Computed values

[r2SCAN+rVV10] Sc2Ti2O7 (C2/m): bulk modulus = 147 GPa
[r2SCAN] RbPrO2 (R-3m, #166), (0001) surface: surface energy = 0.6 J/m²
[r2SCAN's bands with HSE06's correction to the gap (with spin-orbit coupling)] 1T-HfSe2, temperature: 300, doping: 20: computed band gap with spin-orbit coupling, negative for an overlap = 0.99 eV
[r2SCAN] Ba3Si6O9N4 (P3, #143): lattice thermal conductivity in its best direction at 300 K by the Boltzmann equation in r2SCAN = 3.63 W/(m K)
[r2SCAN] Ba2AlGe2 (Ibam, #72), (120) surface: surface energy = 0.5 J/m²
[r2SCAN+rVV10] In2SnSe (I-42d): density = 5.45 g/cm³, energy above competing phases = 54 meV/atom, cohesive energy = 3.15 eV/atom
[r2SCAN] Ag2TeO3 (P2_1/c, #14): volume = 15 Å³ per atom [experiment: volume = 15.13 Å³/atom (diffraction)]
[r2SCAN+U+rVV10] Mg2MnF6 (P4_2/mnm, #136) (remark: the magnetic order is undecided): largest atomic moment = 4.24 μB, magnetisation = 0.56 T, lead of parallel spins over the best other order = 0.0 meV per magnetic atom